bowieite (dirhodium trisulfide)
functional: OFR2
energy of formation: -0.59 eV/atom
experimental value: formation enthalpy -243 kJ/mol, or -0.504 eV/atom (orthorhombic, 298 K)

B2 YIr (Pm-3m)
functional: r2SCAN0
energy of formation: -1.00 eV/atom
experimental value: formation enthalpy -132 kJ/mol (powder, direct synthesis calorimetry at 1473 K)

ZnSb2O6 (P42/mnm)
functional: r2SCAN meta-GGA
energy of formation: -1.59 eV/atom

α-diarsenic tritelluride
functional: revPBE+D3
energy of formation: -0.01 eV/atom
experimental value: formation enthalpy -37.7 kJ/mol (monoclinic, 298.15 K)

skutterudite rhodium triarsenide
functional: r2SCAN0
energy of formation: -0.66 eV/atom

rhombohedral bismuth iron oxide
functional: optB88-vdW
energy of formation: -1.44 eV/atom

Zn2Mo3O8 (P6_3mc)
functional: optB88-vdW
energy of formation: -2.04 eV/atom

Ti2GeC MAX phase (P6_3/mmc)
functional: r2SCAN+D4
energy of formation: -0.91 eV/atom

1T-stannic selenide
functional: r2SCAN meta-GGA
energy of formation: -0.42 eV/atom
experimental value: formation enthalpy -124.7 kJ/mol (298 K)

CuCd(SeO3)2 (P2_1/c)
functional: HSE06+D3
energy of formation: -0.89 eV/atom

lithium calcium aluminium fluoride (LiCAF)
functional: revPBE+D3
energy of formation: -3.53 eV/atom

orthorhombic PdSe2 (Pbca)
functional: HSEsol
energy of formation: -0.42 eV/atom

calcium tantalum gallium silicate (P321)
functional: BEEF-vdW
energy of formation: -2.68 eV/atom

Tl2Hg3Se4 (C2/c)
functional: SCAN
energy of formation: -0.29 eV/atom

hP12-WB2 (P63/mmc)
functional: r2SCANh
energy of formation: -0.33 eV/atom

Ti2Ag (I4/mmm)
functional: LAK
energy of formation: 0.06 eV/atom
experimental value: formation enthalpy -6.901 kJ/mol, or -0.02384 eV/atom (powder, direct synthesis calorimetry)